crystal & symmetry & system & functional & remark & result & measured \\
\hline
TaNb$_3$V$_2$N$_6$ & P3m1 & (0001) plane strained biaxially by +1.5%, remaining dimensions unchanged & LDA & - & theoretical bandgap 0.0 eV & - \\
ordered Hf$_{0.4}$Zr$_{0.6}$C & R$\bar{3}$m & (10$\bar{1}$0) biaxial strain, ε = -1% & PET-OMat-S (machine-learned potential) & - & strain energy per atom 3.885 meV per atom; mean in-plane normal stress in the tension-positive convention -4.969 GPa & - \\
NbSnSSe3 & P3m1 & - & rev-vdW-DF2 & - & density of states N(E) averaged over approximately E$_F$ ± 0.4 eV 0.548 states/eV per atom & - \\
SnBrI & P3m1 & - & rev-vdW-DF2 & - & a-axis lattice constant 4.410 Å; lattice constant c 6.634 Å; D$_{calc}$ 4.839 g/cm3; mean nearest-neighbour distance 3.080 Å & - \\
chalcopyrite CuGaSe$_2$ & - & +2% [110] uniaxial strain & PBEsol+D3 & doubtful: the gap is so narrow that the bands may be crossed or inverted & theoretical bandgap 0.1 eV & unstrained CuGaSe2 (chalcopyrite, I-42d): band gap 1.68 eV \\
ordered MoS$_{1.5}$Se$_{0.5}$ & P2$_1$/m & - & HSE06 & - & theoretical bandgap 1.3 eV & MoS1.5Se0.5 (alloy, P63/mmc): optical gap 1.79 eV (1 layer, photoluminescence) \\
WMoCuAl$_5$ & P4/mmm & (001) biaxial strain, ε = +1.6% & PBE & - & theoretical bandgap 0.0 eV & - \\
GeSi$_5$ & Imm2 & - & PBEsol & - & a-axis lattice constant 3.870 Å; b 11.60 Å; lattice constant c 5.466 Å; D$_{calc}$ 2.884 g/cm3; mean nearest-neighbour distance 2.358 Å; shortest bond length from Ge to its first coordination sphere 2.389 Å & - \\
PbZnS$_2$ & P$\bar{6}$m2 & - & rSCAN & - & theoretical bandgap 1.2 eV & - \\
Cu$_2$AuAl & Fm$\bar{3}$m & - & PBEsol & - & density of states N(E) averaged over approximately E$_F$ ± 0.2 eV 0.260 states/eV per atom; ⟨v$_F$⟩ 12.40 10⁵ m/s & - \\
TiC & P$\bar{6}$m2 & - & TPSS & doubtful: it includes the strain energy of another functional's geometry & formation energy per atom -0.3 eV per atom & TiC (B1, Fm-3m): formation enthalpy -43.9 kcal/mol (298 K) \\
2H delafossite CuInO$_2$ & - & at 8 GPa & PET-OMAD-S (machine-learned potential) & - & relative enthalpy ΔH vs. the P4mm polymorph -304.9 meV per atom & - \\